Computed values

r²SCAN+rVV10 gives RhBaSb (P2<sub>1</sub>3) a volume of 28.7 Å³/atom.
DFT-r2SCAN predicts that Ba2PdInO6 (Fm-3m) has a volume of 13.9 Å³/atom.
DFT-r2SCAN predicts that V2CoPt (P4/mmm) has a volume of 12.9 Å³/atom.
r²SCAN+rVV10 predicts that Sn<sub>2</sub>La<sub>5</sub>NTe (P4/mmm) has a volume of 31.3 Å³/atom.
DFT-r2SCAN gives Pt<sub>4</sub>TiMg<sub>3</sub> (P4/mmm) a volume of 15.5 Å³/atom.
r²SCAN+U+rVV10 predicts that TlCdCo2Cl8 (P-1) has a volume of 24.9 Å³/atom.
DFT-r2SCAN gives Ga<sub>3</sub>NaCs<sub>2</sub>F<sub>12</sub> (R-3m) a volume of 15.7 Å³/atom.
DFT-r2SCAN gives NbYGe (P4/nmm) a volume of 21.2 Å³/atom.
r²SCAN+rVV10 predicts that C12H28BrN (I-4) has a volume of 8.2 Å³/atom. Experiment gives it a volume of 8.61 Å³/atom (150 K, diffraction).
r²SCAN+U gives Ti<sub>4</sub>LaBa<sub>3</sub>O<sub>12</sub> (P4/mmm) a volume of 12.6 Å³/atom.
r²SCAN+rVV10 predicts that C<sub>15</sub>H<sub>18</sub>Cl<sub>2</sub>O (C2) has a volume of 9.5 Å³/atom.
DFT-r2SCAN gives Zn<sub>2</sub>CuIr (I4/mmm) a volume of 13.1 Å³/atom.
DFT-r2SCAN gives PtFe<sub>2</sub>Mo (I-4m2) a volume of 13.6 Å³/atom.
DFT-r2SCAN predicts that NaH2PO4·2H2O (P212121) has a volume of 9.4 Å³/atom. In experiments on it, the volume is 9.77 Å³/atom (diffraction).
DFT-r2SCAN predicts that VMgKO<sub>4</sub> (R-3) has a volume of 15.2 Å³/atom.
DFT-r2SCAN predicts that AlRhHf (P-62m) has a volume of 16.8 Å³/atom.